Mg4SnGe (space group P4/mmm, No. 123)
functional: SevenNet-l3i5 (machine-learned potential)
volume per atom: 24 Å3/atom

AgTaNbMo3 (space group Cmm2, No. 35)
functional: PET-OMat-S (machine-learned potential)
volume per atom: 17 Å3/atom

Ga7AlSb8 (space group Pmm2, No. 25)
functional: PET-MAD-S 1.6 (machine-learned potential)
volume per atom: 29 Å3/atom

Pb2BiAsO6 (space group P4/mmm, No. 123)
functional: DFT (PBEsol)
volume per atom: 14 Å3/atom

zinc-blende carborundum
functional: optB88-vdW
volume per atom: 11 Å3/atom
expt.: volume 10.35 Å³/atom (diffraction)

titanium (space group Fm-3m, No. 225)
functional: DFT (PBEsol)
volume per atom: 17 Å3/atom
expt.: Ti (P63/mmc): volume 17.66 Å³/atom (diffraction)

Fe2CoPd (space group P4/mmm, No. 123)
functional: DFT (PBEsol)
volume per atom: 12 Å3/atom

PtNiGeSi (space group Pm, No. 6), (010) plane strained biaxially by -1%
functional: MACE-MPA-0 (machine-learned potential)
volume per atom: 14 Å3/atom

Sc2ZnPb (space group P4/mmm, No. 123), uniaxial strain ∥ [100]: +3%
functional: DFT (PBEsol)
volume per atom: 21 Å3/atom

Pb2STe (space group P4/nmm, No. 129), at 3 GPa
functional: PET-MAD-S 1.6 (machine-learned potential)
volume per atom: 29 Å3/atom

In2Al3NP4 (space group Cm), +1% biaxial strain in the (010) plane
functional: GFN1-xTB (tight binding)
volume per atom: 21 Å3/atom

L12 Ni3Pd (space group Pm-3m, No. 221)
functional: DFT (PBE)
volume per atom: 12 Å3/atom

Cd2Mg2S3Te (space group Pmmm)
functional: r2SCAN+D4
volume per atom: 21 Å3/atom

CoNiSi4 (space group P4/mmm, No. 123), (001) plane strained biaxially by +1%
functional: PET-MAD-S 1.6 (machine-learned potential)
volume per atom: 13 Å3/atom

LiInCl4 (space group R-3m, No. 166)
functional: PBE+D3(BJ)
volume per atom: 22 Å3/atom

hafnium titanate (space group P-4m2, No. 115)
functional: DFT (PBE)
volume per atom: 11 Å3/atom

AgCu5Al2 (space group R-3m)
functional: DFT (PBE)
volume per atom: 13 Å3/atom

YAlSe3 (space group R32), -3% biaxial strain in the (0001) plane
functional: MACE-MPA-0 (machine-learned potential)
volume per atom: 24 Å3/atom

GeSi3 (space group P3)
functional: DFT (PBE)
volume per atom: 21 Å3/atom

inverse perovskite Ba3PbO (space group Pm-3m, No. 221)
functional: PBE+D3(BJ)
volume per atom: 34 Å3/atom
expt.: volume 32.54 Å³/atom (diffraction)

LaLuCO (space group R3m, No. 160), uniaxial strain ∥ [0001]: -1.5%
functional: r2SCAN meta-GGA
volume per atom: 16 Å3/atom

Ge3C (space group P-4m2, No. 115)
functional: DFT (PBE)
volume per atom: 18 Å3/atom

Al3P2As (space group Cm, No. 8)
functional: GFN1-xTB (tight binding)
volume per atom: 21 Å3/atom

In5Ga3Te8 (space group C2)
functional: r2SCAN meta-GGA
volume per atom: 32 Å3/atom

Ag3SnP7 (space group P21/m), +3% biaxial strain in the (001) plane
functional: PET-MAD-S 1.6 (machine-learned potential)
volume per atom: 21 Å3/atom
expt.: unstrained Ag3SnP7 (P21/m): volume 19.82 Å³/atom (diffraction)

ZrOSe (space group P4/nmm, No. 129)
functional: DFT (PBE)
volume per atom: 15 Å3/atom

RuRhCo2 (space group P3m1), +1.5% biaxial strain in the (0001) plane
functional: DFT-LDA
volume per atom: 12 Å3/atom

elemental sulfur (space group P3_221, No. 154)
functional: PBE+D3(BJ)
volume per atom: 24 Å3/atom
expt.: S (Fddd): volume 25.78 Å³/atom (diffraction)

RuNiSi2 (space group P2_1, No. 4), (100) plane strained biaxially by -0.8%
functional: DFT (PBE)
volume per atom: 12 Å3/atom

CdZn3S3Se (space group Cm, No. 8)
functional: r2SCAN meta-GGA
volume per atom: 22 Å3/atom

HfNb3WC5 (space group R3m), -0.5% biaxial strain in the (0001) plane
functional: MACE-MPA-0 (machine-learned potential)
volume per atom: 11 Å3/atom

Nb3Ru2NiC3 (space group Pmma)
functional: DFT (PBE)
volume per atom: 12 Å3/atom